DFT results

At the r²SCAN, quasi-harmonic to first order level, monoclinic SrCu4Zn2 [P21/c, No. 14] shows a mean linear thermal expansion coefficient at 300 K from r2SCAN of 19.7 10⁻⁶/K, an average Grüneisen parameter at 300 K (r2SCAN) of 1.70 and a thermal pressure coefficient αK_T at 300 K calculated with r²SCAN of 4.32 MPa/K.
According to r²SCAN, quasi-harmonic to first order, Eu2Ag6Zn3In8 [R-3m] has a mean linear thermal expansion coefficient at 300 K from r2SCAN of 24.0 10⁻⁶/K, an average Grüneisen parameter at 300 K (r2SCAN) of 2.42 and a thermal pressure coefficient αK_T at 300 K calculated with r²SCAN of 4.67 MPa/K.
According to r²SCAN, quasi-harmonic to first order, orthorhombic Tm2BeB3C2 [Pmc21, No. 26] has a mean linear thermal expansion coefficient at 300 K from r2SCAN of 6.7 10⁻⁶/K, an average linear thermal expansion coefficient from 300 to 1000 K calculated with r2SCAN of 8.5 10⁻⁶/K and an average Grüneisen parameter at 300 K (r2SCAN) of 1.31.
At the r²SCAN, quasi-harmonic to first order level, spinel MgGa2O4 [Fd-3m] shows a mean linear thermal expansion coefficient at 300 K from r2SCAN of 6.6 10⁻⁶/K, an average linear thermal expansion coefficient from 300 to 1000 K calculated with r2SCAN of 8.4 10⁻⁶/K, an average Grüneisen parameter at 300 K (r2SCAN) of 1.23 and a thermal pressure coefficient αK_T at 300 K calculated with r²SCAN of 3.60 MPa/K. As measured, MgGa2O4 (Fd-3m) has a linear thermal expansion coefficient of 6 10⁻⁶/K (spinel, single crystal, 298 K, dilatometry).
At the r²SCAN, quasi-harmonic to first order level, rhombohedral CaPtO3 [R-3, No. 148] shows a mean linear thermal expansion coefficient at 300 K from r2SCAN of 5.4 10⁻⁶/K, an average linear thermal expansion coefficient from 300 to 1000 K calculated with r2SCAN of 6.7 10⁻⁶/K, an average Grüneisen parameter at 300 K (r2SCAN) of 0.93 and a thermal pressure coefficient αK_T at 300 K calculated with r²SCAN of 2.31 MPa/K. Measurements on CaPtO3 (Cmcm) find a Grüneisen parameter of 1.16 (291 K, expansion and compression by neutron powder diffraction).
At the r²SCAN, quasi-harmonic to first order level, cubic Sc2Fe3Co [P4332, No. 212] shows a mean linear thermal expansion coefficient at 300 K from r2SCAN of 9.4 10⁻⁶/K, an average linear thermal expansion coefficient from 300 to 1000 K calculated with r2SCAN of 10.0 10⁻⁶/K, an average Grüneisen parameter at 300 K (r2SCAN) of 1.34 and a thermal pressure coefficient αK_T at 300 K calculated with r²SCAN of 3.54 MPa/K.
At the r²SCAN, quasi-harmonic to first order level, orthorhombic Cu3As [Pmmn, No. 59] shows a mean linear thermal expansion coefficient at 300 K from r2SCAN of 23.6 10⁻⁶/K, an average Grüneisen parameter at 300 K (r2SCAN) of 2.86 and a thermal pressure coefficient αK_T at 300 K calculated with r²SCAN of 8.93 MPa/K.
At the r²SCAN+rVV10, quasi-harmonic to first order level, tetragonal InAl2BiSb2 [I-4m2, No. 119] shows a mean linear thermal expansion coefficient at 300 K from r2SCAN of 4.8 10⁻⁶/K, an average linear thermal expansion coefficient from 300 to 1000 K calculated with r2SCAN of 5.3 10⁻⁶/K, an average Grüneisen parameter at 300 K (r2SCAN) of 0.58 and a thermal pressure coefficient αK_T at 300 K calculated with r²SCAN of 0.71 MPa/K.